Calculated properties

Cs₂CuNiCl₆ in No. 164 was studied in TM (remark: doubtful: it includes the strain energy of another functional's geometry), where its formation enthalpy equals -1.34 eV atom⁻¹.
SrPtS2O in Cmcm was studied in PBEsol, where its formation enthalpy equals -1.07 eV atom⁻¹.
Within rev-vdW-DF2, LaFI₂ in No. 160 is found to have a formation enthalpy of -2.74 eV atom⁻¹.
Within r2SCAN+D3(BJ), SiSeS in No. 115 (at the lattice parameters of GeSeS) (remark: doubtful: a control may not isolate what it is meant to, or may not be quite as described) is found to have a Voigt–Reuss–Hill shear modulus of 19.96 GPa, a VRH-averaged elastic modulus E of 47.72 GPa, an elastic stiffness constant C11 of 137.5 GPa, an elastic stiffness constant C12 of -10.75 GPa, an elastic stiffness constant C13 of 7.14 GPa and an elastic stiffness constant C44 of 11.50 GPa.
Within PBEsol, Eu₂CN₂Cl₂ in No. 12 is found to have a formation enthalpy of -1.58 eV atom⁻¹.
MnNi₁₀ in No. 12 was studied in r2SCAN, where its magnetic moment equals 0.94 μB per atom.
MgTiIrAl in No. 216 was studied in PET-OMat-S (machine-learned potential), where its longitudinal sound speed in the polycrystalline material equals 5.497 km s⁻¹, its aggregate shear-wave velocity VS equals 2.932 km s⁻¹ and its Debye temperature derived from elastic moduli equals 393.0 K.
In the lab, C2F6Hg2O6S2 (P-1) at ambient pressure shows a volume of 15.53 Å³/atom (diffraction). Within LDA, C₂F₆Hg₂O₆S₂ in No. 2 (external pressure of 1.5 GPa) is found to have an average volume per atom of 12.6 Å³ per atom.